Benchmark for cubic perovskite CsHgF3 (Pm-3m)

Lattice constant a
- calculated, r2SCAN: 4.597 Å
- calculated, PBEsol: 4.579 Å
- calculated, PBE: 4.673 Å
- expt.: 4.57 Å

Volume
- calculated, PBE0: 19.59 Å³/atom
- calculated, HSEsol: 18.75 Å³/atom
- calculated, PBE+D4: 20.27 Å³/atom
- calculated, RPBE: 21.69 Å³/atom
- calculated, PET-MAD-S 1.6 (machine-learned potential): 19.29 Å³/atom
- calculated, PW91: 20.05 Å³/atom
- calculated, SCAN: 19.23 Å³/atom
- calculated, PBE: 20.4 Å³/atom
- calculated, HSE06: 19.63 Å³/atom
- calculated, PBEsol+D3(BJ): 18.22 Å³/atom
- calculated, SevenNet-l3i5 (machine-learned potential): 20.32 Å³/atom
- calculated, r2SCAN: 19.29 Å³/atom
- calculated, LDA: 18.16 Å³/atom
- calculated, PBEsol: 19.2 Å³/atom
- expt.: 19.09 Å³/atom (diffraction)